According to vdW-DF-cx, calcium niobium oxide (CaNb2O6) (space group Pbcn, orthorhombic) has a cell volume per atom of 12 Å³ per atom. Experimentally, it has a volume of 12.41 Å³/atom (diffraction).

According to PBE+D3, spinel CoCr2O4 (space group Fd-3m) (remark: D3 may have made this false) has a cell volume per atom of 10 Å³ per atom. Measurements on CoCr2O4 (Fd-3m) find a volume of 10.34 Å³/atom (diffraction).

At the PBE0 level, V2GeC (space group P63/mmc, hexagonal) shows a cell volume per atom of 11 Å³ per atom.

At the HSE06+D3 level, B3 AlSb shows a cell volume per atom of 28 Å³ per atom. Experimentally, it has a volume of 28.86 Å³/atom (diffraction).

According to r2SCANh, yellow-phase CsSnI3 (space group Pnma) has a cell volume per atom of 45 Å³ per atom. Measurements on it find a volume of 43.59 Å³/atom (300 K, diffraction).

At the SCAN level, olivine-type Mg2GeSe4 shows a cell volume per atom of 24 Å³ per atom.

At the optB86b-vdW level, rock-salt TiN shows a cell volume per atom of 9 Å³ per atom. In experiments on TiN (Fm-3m), the volume is 9.49 Å³/atom (diffraction).

At the rVV10 level, NdN (space group Fm-3m) shows a cell volume per atom of 18 Å³ per atom. As measured, NdN (Fm-3m) has a volume of 16.87 Å³/atom (diffraction).